iron cobalt antimonide FeCo2Sb (I4/mmm, tetragonal), -0.5% biaxial strain in the (001) plane by PBEsol → volume 12.6 Å³ per atom
lanthanum manganese bismuth oxide LaMnBiO6 (P312, trigonal) by r²SCAN (remark: not the ground state) → lowest optical phonon at the zone centre (negative if imaginary) 109.0 cm⁻¹
Sn4S5 (I4/m), -1.2% biaxial strain in the (110) plane by HSE06 → calculated band gap 0.00 eV
O7 Si2 Ta1 Zr1 (C2, monoclinic) by LDA (remark: doubtful: a missing or small moment may come from starting with too little spin, or none) → calculated band gap 0.00 eV
cesium iridium oxide CsIrO2 (R-3m, rhombohedral) by SevenNet-l3i5 (machine-learned potential) → lowest optical phonon at the zone centre (negative if imaginary) 59.76 cm⁻¹
magnesium tungsten selenide MgWSe4 (C2/c, monoclinic) by GW (G₀W₀@HSE06) → calculated smallest direct gap 1.013 eV
MoV3C4 (Pmm2) by vdW-DF-C09 → volume 11.6 Å³ per atom
BaNiGa (P-6m2) by HSE06 (remark: doubtful: it includes the strain energy of another functional's geometry) → energy of formation -0.18 eV per atom
S1 Sb1 Sc2 (C2/m, monoclinic) by LDA (VWN) → calculated band gap 0.00 eV
ordered ScSi0.5Ge0.5 (Amm2, orthorhombic), +2.25% shear strain between [010] and [001] by PBEsol (remark: without LO-TO splitting) → top optical phonon 341 cm⁻¹
intermetallic ScAu4 (I4/m, tetragonal) by r²SCAN (remark: without LO-TO splitting) → top optical phonon 212 cm⁻¹
sodium gallate (I-42d, tetragonal) by r2SCAN+rVV10 → volume 12.6 Å³ per atom [experiment: NaGaO2 (Pna21): volume 13.12 Å³/atom (diffraction)]
In2 Na2 S3 Se1 (C2, monoclinic) by HSE06 → density 3.372 g/cm³, mean distance to the nearest neighbour 2.558 Å, lattice constant a 12.36 Å, lattice constant b 6.437 Å, lattice constant c 6.504 Å, β of the conventional cell 120.9 °
lutetium lead bromide Lu2PbBr2 (R-3m, rhombohedral) by HSE06+D3(BJ) → calculated smallest direct gap 1.039 eV
intermetallic ZnPd2In (Fm-3m, cubic) by r²SCAN (remark: without LO-TO splitting) → top optical phonon 172 cm⁻¹
Ba1 S1 Se3 Sr3 (Pmmm, orthorhombic) by PBEsol → mean electronic relative permittivity 5.309, long-wavelength refractive index (mean over directions) 2.304